Calculated properties

According to PBEsol, In4AlN2As3 (space group No. 160) has an average volume per atom of 21.5 Å^3/atom. According to r2SCAN, Ga7Sb5As2 (space group No. 160) (at 2 GPa) has a lowest zone-center optical phonon frequency (negative if imaginary) of 29.08 1/cm. According to r2SCAN, Sc2TiInO (space group No. 123) (on the lattice of Sc2TiAlO) has a mean nearest-neighbour distance of 2.292 angstrom and an average nearest-neighbor distance at the 12-coordinate In site of 3.033 angstrom. At the PBEsol+DMFT level, MnFe2In (space group No. 225) (remark: not the ground state) shows a long-time d-shell moment in the paramagnet (maximum over sites) of 3.382 μ_B and a largest instantaneous d-electron local moment of 3.581 μ_B. At the PBEsol level, ordered Sc0.5Ga0.5N (space group No. 160) shows a lowest zone-center optical phonon frequency (negative if imaginary) of 73.47 1/cm, an average electronic part of the relative permittivity of 6.671, a direction-averaged n(0) of 2.583 and a Δn (ne − no) of -0.070. At the revPBE0+SOC level, wolframite-type scandium orthotantalate (-1% uniaxial strain along [100]) shows a theoretical energy gap of 6.61 eV. According to HSE06, MgNb2O6 (magnesium metaniobate) (space group No. 14) has a theoretical energy gap of 4.49 eV. Experiment gives MgNb2O6 (Pbcn) an optical gap of 4.2 eV (single crystal, 15 K, optical absorption edge). At the EAM (force field) level, TaMo5 (space group P2/m) (+2% uniaxial strain along [100], other dimensions held) shows an energy difference ΔE with respect to the unstrained lattice of 7.871 meV per atom and a uniaxial stress (+ tensile, − compressive) of 7.775 GPa. At the HSE06 level, Hf2WGa3 (space group R-3m) shows an elastic modulus C33 of 286.5 GPa, an elastic modulus C44 of 116.1 GPa, a ν_VRH of 0.249, a longitudinal wave velocity of the polycrystalline aggregate of 4.849 km/s, a transverse acoustic velocity vT in polycrystalline form of 2.803 km/s and a Debye temperature from elastic constants of 359.1 K. According to LDA, B3As2Sb (space group No. 44) (+1.5% uniaxial strain along [010]) has a theoretical energy gap of 0.63 eV. According to r2SCAN, ordered SrS0.5Te0.5 (space group No. 166) (on the lattice of Ca2STe) has a mean nearest-neighbour distance of 2.975 angstrom and an average nearest-neighbor distance at the 6-coordinate Sr site of 3.027 angstrom. According to PBEsol+U, LiAg3TiSe3S (space group No. 160) has a transverse acoustic velocity vT in polycrystalline form of 1.591 km/s and a Debye temperature from elastic constants of 183.9 K. According to r²SCAN+SOC, LuHfPd2 (space group No. 6) has a density of states N(E) averaged over approximately EF ± 0.4 eV of 0.567 states/eV per atom. At the TASK level, AgPb2Br5 (space group No. 15) (at 0.5 GPa) shows a theoretical lowest direct bandgap of 3.078 eV. According to PBEsol, ordered Cd0.5Zn0.5Sn0.5Ge0.5O2 (space group No. 6) has a theoretical energy gap of 0.49 eV. At the PBEsol level, ordered Cd0.4Zn0.6Te (space group No. 160) shows a lowest zone-center optical phonon frequency (negative if imaginary) of 23.09 1/cm.